First-principles data

- NbZr2HfO8 (P-4m2, #115), (110)-plane biaxial strain: -1%: DFT-PBEsol elastic strain energy 3.138 meV/atom, direction-averaged in-plane stress σip (positive for tension) -4.407 GPa
- Fe5Co4Pd (P4/mmm): DFT-r2SCAN DOS within ~0.2 eV of EF 0.420 states/eV per atom, spin polarization ratio near the Fermi energy -38.75 %, maximum spin magnetic moment on a single atom 3.201 μ_B
- AgNO2 (Imm2, #44), uniaxial strain ε = +1.2% along [100]: r2SCAN+D4 cell volume per atom 13 Å³ per atom; vs lab value: unstrained AgNO2 (Imm2): volume = 14.10 Å³/atom (diffraction)
- AlAg2Co (P3m1, #156), at 10 GPa: DFT-PBEsol cell volume per atom 14 Å³ per atom
- In4AsN3 (P-43m, #215), uniaxial strain ε = -1.5% along [001]: DFT-PBE crystal density 6.355 g/cc, avg. NN distance rNN 2.275 Å, shortest As–neighbor distance in the first coordination shell 2.515 Å, maximum first-shell bond length around arsenic 2.515 Å, avg. transverse strain εT 0.567 %
- GaIn2Cu3Se6 (P-4m2, #115): PBE0 computed direct band gap 1.451 eV
- B3Sb2As (Imm2, #44), (001)-plane biaxial strain: +0.75%: PBEsol+D3(BJ) computed direct band gap 1.164 eV
- ZrHf3O8 (Amm2, #38), uniaxial strain ε = +1.6% along [100]: r2SCAN+rVV10 me* 0.89 m_e
- CuAg6Co5 (P3m1, #156), (10-10)-plane biaxial strain: -2.4%: DFT-PBE net spin moment 0.7 μB/atom
- BiTeCl, nanosheet, uniaxially strained by +1.6% along a shortest lattice vector: HSE06+D3(BJ) (remark: doubtful) ionization potential (IP) 6.4 eV
- rutile GeO2 (P42/mnm): rigid-ion Morse (force field) total energy with respect to the P3221 structure -32.71 meV/atom
- V2Ti2Si3Ge (Pm, #6), uniaxial strain ε = +1.2% along [100]: DFT-r2SCAN a 4.965 Å, lattice parameter b 3.632 Å, c-axis length 6.336 Å, crystal density 5.154 g/cc, avg. NN distance rNN 2.466 Å, shortest Ti–neighbor distance in the first coordination shell 2.514 Å
- CdMgSc6C2 (Fm-3m, #225), +3% (001) biaxial strain, out-of-plane dimension fixed: DFT-PBE DOS within ~0.2 eV of EF 1.226 states/eV per atom, elastic strain energy 19.48 meV/atom, direction-averaged in-plane stress σip (positive for tension) 5.225 GPa
- Ru2Pd2GeSi (P-6m2, #187): DFT-r2SCAN E_form -0.1 eV/atom
- rutile HfO2: DFT-PBEsol cell volume per atom 12 Å³ per atom; vs lab value: HfO2 (P21/c): volume = 11.53 Å³/atom (diffraction)
- Cu2WTi (P4/mmm, #123): DFT-PBEsol E_form 0.2 eV/atom
- NbV2TiO8 (Cmm2, #35): BLYP computed bandgap 0.0 eV
- Li2TaNbO6 (C2), +0.5% uniaxial strain along [010]: DFT-PBE a 5.090 Å, lattice parameter b 9.771 Å, c-axis length 5.145 Å, crystal density 5.060 g/cc, avg. NN distance rNN 1.983 Å, shortest Li–neighbor distance in the first coordination shell 2.049 Å
- GeSi2 (P-3m1, #164), +3.6% (0001) biaxial strain, out-of-plane dimension fixed: DFT-PBEsol elastic strain energy 33.73 meV/atom, direction-averaged in-plane stress σip (positive for tension) 6.646 GPa
- Zr3HfO8 (C2/m, #12): SevenNet-l3i5 (machine-learned potential) (remark: without LO-TO splitting) highest optical phonon frequency at Γ 752 cm⁻¹
- YCN (C2/m, #12): HSEsol computed bandgap 1.6 eV
- NbTaN2 (C2/m, #12), (001)-plane biaxial strain: +3%: rSCAN DOS within ~0.2 eV of EF 0.164 states/eV per atom
- rock-salt BiY: r2SCAN+SOC ν (Hill average) 0.246, polycrystalline longitudinal sound velocity 3.684 km s⁻¹, polycrystalline transverse sound velocity 2.138 km s⁻¹, Debye temperature from elastic constants 223.7 K
- NbTaSe2Te2 (P-6m2): DFT-PBEsol (remark: doubtful: it includes the strain energy of another functional's geometry) E_form -0.6 eV/atom
- NdCoO3 (Pm-3m): DFT-PBEsol computed bandgap 0.0 eV
- CdZnTe2 (P-4m2, #115), (001)-plane biaxial strain: +1.2%: DFT-r2SCAN (remark: without LO-TO splitting) highest optical phonon frequency at Γ 165 cm⁻¹
- Cr2Mo4CN5 (P3m1, #156), -3.6% (0001) biaxial strain, out-of-plane dimension fixed: DFT-PBEsol DOS within ~0.4 eV of EF 0.486 states/eV per atom, elastic strain energy 68.03 meV/atom, direction-averaged in-plane stress σip (positive for tension) -35.36 GPa
- ZrCe2O6 (I4/mmm, #139): HSE03 computed bandgap 3.2 eV
- Ca5OS4 (I4/mmm, #139): DFT-PBEsol me* 0.43 m_e
- Hf8O13 (R-3, #148), (10-10)-plane biaxial strain: +1.6%: DFT-PBEsol (remark: doubtful) direction-averaged hole mass mh (harmonic mean) 0.770 m_e
- Ir (P63/mmc, #194): DFT-PBEsol crystal density 22.71 g/cc, avg. NN distance rNN 2.708 Å, a 2.708 Å, c-axis length 8.854 Å, minimum nearest-neighbour distance for Ir 2.708 Å; vs lab value: Ir (fcc, Fm-3m): density = 22.55 g/cm³ (298 K)
- SrMn2P2O10 (Fddd): PBE+U net spin moment 0.4 μB/atom